With DFT-PBEsol, we obtain for In2Te5 [I4/m] a θD^el of 160.3 K.
With PBE+D4, we obtain for Al4C2Si [R-3m] a calculated band-gap energy of 0.00 eV.
Calculations on Mo replacing Hf in ZrHfC [Pmn21, no. 31] (1 in 8) with DFT (LDA) yield a substitutional energy of 0.62 eV.
With DFT-r2SCAN, we obtain for an Al2CuRu(110) slab [P4/mmm, no. 123] (4.3 Å film) a calculated band-gap energy of 0.00 eV.
With DFT-HSE06, we obtain for ordered Cd0.25Mg0.25Zn0.5S0.75Se0.25 [Cm, no. 8] a calculated band-gap energy of 2.87 eV.
With SevenNet-0 (machine-learned potential), we obtain for a neutral Al interstitial in ordered ScGa0.5Al0.5O3 [R3, no. 146] (40-atom cell, from the pure elements) an E_form of 2.89 eV.
Calculations on a delafossite CoPdO2(10-10) slab (5.0 Å film) with PW91 yield a DOS near EF (about ±0.2 eV) of 0.834 states/eV per atom.
With rev-vdW-DF2, we obtain for Sb substituting for Pb (next to 2 S and 4 Se) in Pb2SSe [P4mm] (1 in 16) a cell length a of 4.284 Å, a unit cell dimension c of 6.079 Å, an average distance from the dopant site to its 6 nearest neighbors of 2.942 Å and a relative change in volume per atom of -0.328 %.
Calculations on ordered WGe0.4Si1.6 [C2/m, no. 12] with optB88-vdW yield a DOS near EF (about ±0.4 eV) of 0.167 states/eV per atom.
With WC, we obtain for zinc-blende ZnSe a V/N of 22.3 Å3/atom. Experimentally, it has a volume of 22.55 Å³/atom (diffraction).
Calculations on a neutral Ga monovacancy in a sheet of ordered In0.5Ga0.5Se (32-atom cell) with DFT-PBE yield a thickness excluding van der Waals radii of 5.244 Å, an average outward displacement of the defect's nearest neighbors of -0.612 Å and a maximum displacement of a host atom from its unrelaxed position of 1.207 Å.
Calculations on a sheet of CuSnO2 [P4mm] (2 layers) with PBE+D3(BJ) (remark: doubtful: the k-mesh, or the interpolation on it, may be too coarse) yield a vacuum work function of 5.17 eV.
Calculations on a sheet of AlSe [C2/m] (2 layers) with PBE0@PBE yield a calculated lowest direct band-gap energy E_dir of 3.776 eV.
Calculations on In2Pd [I4/mmm, no. 139] with DFT-PBEsol yield a V/N of 19.3 Å3/atom.
Calculations on GaIn2P3 [Cmc21, no. 36] with DFT-PBE yield a formation energy from the elements of -0.28 eV atom⁻¹.
Calculations on a free-standing 2D crystal of ordered In0.5Ga0.5S [P3m1, no. 156] (2 layers) with DFT-r2SCAN (remark: doubtful) yield a conduction band minimum below the vacuum level of 4.71 eV.
Calculations on Ta5Ge3 [I4/mcm, no. 140] with DFT-PBEsol yield a DOS near EF (about ±0.4 eV) of 0.380 states/eV per atom.
Calculations on an Al2CuNi(110) slab [P4/mmm, no. 123] (6.2 Å film) with DFT (LDA) yield a vacuum work function of 4.80 eV.
With DFT (LDA), we obtain for a sheet of 1T-PtSe2 [P-3m1] (1 layer) a conduction band minimum below the vacuum level of 4.54 eV.
With DFT-PBEsol, we obtain for an Os2LuSi2(100) slab [I4/mmm, no. 139] (6.2 Å film) an average distance from each atom to its closest neighbor of 2.493 Å, a slab thickness between the outermost nuclei of 4.266 Å and a minimum interatomic distance of 2.316 Å.
With PET-OMat-S (machine-learned potential), we obtain for the (100) surface of Co2PtAl [I4/mmm] (9.1 Å film) a specific surface energy of 2.05 J/m2.
With PET-MAD-S 1.6 (machine-learned potential), we obtain for AlSc4YN6 [C2/m, no. 12] a V/N of 11.4 Å3/atom.
Calculations on ordered AlSb0.5As0.5 [R3m, no. 160] with DFT-r2SCAN yield a V/N of 26.1 Å3/atom.
With PET-OMat-S+D3(BJ) (machine-learned potential), we obtain for an ordered Sr0.5Ca0.5H2(100) slab [Pmn21, no. 31] (9.3 Å film) a specific surface energy of 0.79 J/m2.
With DFT-PBEsol, we obtain for Cu replacing Hg in ordered Hg0.5Zn0.5Se0.5Te0.5 [R3m, no. 160] (1 in 7) (remark: doubtful) a net spin magnetic moment per cell of 0.203 Bohr magnetons and a maximum local spin moment of 0.047 Bohr magnetons.
Calculations on cadmium chloride [R-3m, no. 166] with PBE+D3(BJ) yield a conduction-band effective mass of 0.37 m_e.
With DFT-PBEsol, we obtain for the (110) surface of ZrSiO4 [I41/amd] (7.0 Å film) an ionisation energy of 7.66 eV.
Calculations on L10 PtCo [P4/mmm, no. 123] with DFT-PBEsol yield a magnetization M of 1.12 Bohr magnetons per atom. In experiments on PtCo (P4/mmm), the net moment is 1.2 μB/atom.
Calculations on PtIr4 [I4/m, no. 87] with DFT (LDA) yield a DOS near EF (about ±0.2 eV) of 1.034 states/eV per atom.
With DFT-PBEsol, we obtain for BVS4 [I-4, no. 82] a V/N of 19.4 Å3/atom.
With PBE+D3(BJ), we obtain for Nb2InScS4Se4 [Cm, no. 8] an average distance from In to its 6 nearest neighbors of 2.685 Å and an average distance from Sc to its 6 nearest neighbors of 2.620 Å.
With DFT-r2SCAN, we obtain for the (100) surface of Ti2IrNiSi2 [Pmn21] (3.7 Å film) a DOS near EF (about ±0.2 eV) of 0.910 states/eV per atom.